First-principles data

r²SCAN run on O6 Pb1 Si1 Te1 (space group P312, trigonal) finished: cell volume per atom = 13.1 Å3/atom
HISS run on C1 N2 Nb4 Si1 (space group Pmm2, orthorhombic) finished: cell volume per atom = 12.2 Å3/atom
optB86b-vdW run on Pd1 Se1 Te1 (space group Pmn21, orthorhombic) finished: cell volume per atom = 23.2 Å3/atom
MACE-MPA-0 (machine-learned potential) run on B2 LuZn (space group Pm-3m, cubic) finished: cell volume per atom = 21.2 Å3/atom; vs measured: volume = 21.27 Å³/atom (diffraction)
r²SCAN run on Mo2 Pd1 Ti3 (space group P4/mmm, tetragonal) finished: cell volume per atom = 15.7 Å3/atom
r²SCAN run on In1 Nb1 Ti1 Zn1 (space group P4mm, tetragonal) finished: cell volume per atom = 17.3 Å3/atom
Stillinger-Weber (force field) run on Cd7 S4 Te3 (space group Imm2, orthorhombic) finished: cell volume per atom = 28.5 Å3/atom
rMS-RPBEl run on Pt1 Ta1 (space group Cmcm, orthorhombic) finished: cell volume per atom = 16.4 Å3/atom